Calculated properties

Crystal; Symmetry; Case; Functional; Remark; Result; experiment
YTaGa; P4/nmm; -; DFT (LDA); -; density of electronic states g(E) within roughly 0.2 eV on either side of the Fermi level 0.808 states/eV per atom; -
orthorhombic LaMoN3; Pmc2_1, #26; -; r2SCANh; -; mean atomic volume 13.7 Å3/atom; -
Ag3PdNi; P2/m; at 16 GPa; DFT-PBEsol; -; "maximum first-shell Ag–neighbour separation r_max 2.765 Å; volumetric strain -8.100 %"; -
trigonal BaInSnH; P3m1, #156; -; hybrid DFT (HSE06); -; mean atomic volume 26.8 Å3/atom; -
hexagonal NbSnS2Se2; P-6m2, #187; under an applied pressure of 2 GPa; TPSS; -; density of electronic states g(E) within roughly 0.2 eV on either side of the Fermi level 0.553 states/eV per atom; -
orthorhombic Nb2CN; Cmc2_1, #36; -; OFR2; -; density of electronic states g(E) within roughly 0.2 eV on either side of the Fermi level 0.523 states/eV per atom; -
tetragonal EuAg2Si2; I4/mmm, #139; -; hybrid DFT (HSE06); -; computed bandgap 0.00 eV; -
Ta2NbMo3; R-3m; -; DFT-PBEsol; without LO-TO splitting; maximum zone-center phonon frequency (no LO-TO splitting) 377 cm^-1; -
chalcostibite copper antimony disulphide; -; [001] axis strained uniaxially by +0.5%; hybrid DFT (HSE06); -; computed bandgap 1.60 eV; CuSbS2 (Pnma): optical gap = 1.4 eV (taken as an indirect edge, at an unstated temperature, by diffuse reflectance, on a powder)
hexagonal Ta4AuC2S; P-6m2, #187; -; DFT-PBEsol; -; intrinsic resistivity at 300 K 34.0 μΩ-cm; -
monoclinic ordered BeZn1.5Cd0.5SeTe2; C2, #5; [100] axis strained uniaxially by -1%; PBEsol0; -; computed lowest direct bandgap 2.640 eV; -
trigonal AuGa4AlSb6; P3m1, #156; -; DFT-PBEsol; -; bulk modulus K 54 GPa; -
tetragonal CaRuP; P4/nmm, #129; -; DFT-PBEsol; -; computed bandgap 0.00 eV; -
cubic trilithium nitride (Li3N); Pm-3m, #221; [001] axis strained uniaxially by -2%; DFT (r2SCAN); -; mean atomic volume 14.2 Å3/atom; unstrained Li3N (P6/mmm): volume = 11.36 Å³/atom (diffraction)
monoclinic ordered Mg0.5Cd0.5Te0.5S0.5; Cm, #8; -; OFR2; -; computed bandgap 1.48 eV; -
rhombohedral VFeO3; R3c, #161; -; HSE03; -; "max. atomic spin moment ms 4.139 μ_B; enthalpy of mixing ΔH_mix from the R-3c end members Fe2O3 and V2O3 -173.4 meV/atom"; -
monoclinic GaAl3N3P; Cm, #8; (010) plane strained biaxially by -3%; DFT-PBEsol; without LO-TO splitting; maximum zone-center phonon frequency (no LO-TO splitting) 676 cm^-1; -
orthorhombic WTiV2C4; Pmm2, #25; -; SCAN+rVV10; doubtful: it includes the strain energy of another functional's geometry; formation energy per atom -0.15 eV atom⁻¹; -
tetragonal ordered Cd0.2Mg0.8S0.2Se0.8; I-4m2, #119; -; vdW-DF-cx; doubtful: it includes the strain energy of another functional's geometry; formation energy per atom -1.20 eV atom⁻¹; -
trigonal Zr3C2; P-3m1, #164; (11-20) plane strained biaxially by +1.5%; DFT (r2SCAN); -; "a 3.381 Å; lattice parameter c 8.222 Å; mass per unit volume 6.142 g/cc; average distance from each atom to its closest neighbor 2.287 Å; smallest first-neighbour distance of carbon 2.259 Å; maximum first-shell C–neighbour separation r_max 2.421 Å"; -
trigonal GaPbIO6; P312, #149; -; DFT (r2SCAN); -; "a 5.154 Å; lattice parameter c 5.437 Å; mass per unit volume 6.637 g/cc; average distance from each atom to its closest neighbor 1.975 Å"; -
hexagonal YCu3B2; P6/mmm, #191; -; hybrid DFT (HSE06); -; computed bandgap 0.00 eV; -
tetragonal Ta2NbVN4; P4mm, #99; -; PBEsol+DMFT; not the ground state; computed bandgap 0.00 eV; -
rock-salt SnSe; Fm-3m; -1.2% uniaxial strain along [110]; hybrid DFT (HSE06); -; mean atomic volume 26.9 Å3/atom; unstrained SnSe (Fm-3m): volume = 27.27 Å³/atom (diffraction)